First-principles data

## Ga4HfSc3 [Pmma, No. 51]
r2SCAN meta-GGA results
cell volume per atom: 18.4 A^3/atom

## AgCdCl4Cs [P21/m, No. 11]
r2SCAN+rVV10 results
cell volume per atom: 29.1 A^3/atom

## Au3Ba2Ge4Pt [P-4m2, No. 115]
r2SCAN meta-GGA results
cell volume per atom: 22.4 A^3/atom

## Na2Ni2USe4 [P-1]
r2SCAN meta-GGA results
cell volume per atom: 22.0 A^3/atom

## CuInSnSe4 [Imma]
r2SCAN+rVV10 results
cell volume per atom: 23.8 A^3/atom

## Ba3Pd2Zn3 [Cmcm, No. 63]
r2SCAN meta-GGA results
cell volume per atom: 27.6 A^3/atom

## ordered Ta3W1.5Mo0.5 [P21/m, No. 11]
r2SCAN meta-GGA results
cell volume per atom: 17.0 A^3/atom

## elemental sulfur (S) [P3121, No. 152]
r2SCAN+rVV10 results
cell volume per atom: 24.8 A^3/atom
experiment: S (Fddd): volume = 25.32 Å³/atom (diffraction)

## AgCaCuGe2 [I-4m2, No. 119]
r2SCAN meta-GGA results
cell volume per atom: 18.9 A^3/atom

## As2GeRb2 [Ibam, No. 72]
r2SCAN+rVV10 results
cell volume per atom: 32.9 A^3/atom

## Cl4I2Rb2Ti [I4/mmm, No. 139]
r2SCAN+rVV10 results
cell volume per atom: 31.6 A^3/atom

## CH5PO3N2 [P-1]
r2SCAN+rVV10 results
cell volume per atom: 8.6 A^3/atom
experiment: volume = 9.35 Å³/atom (296 K, diffraction)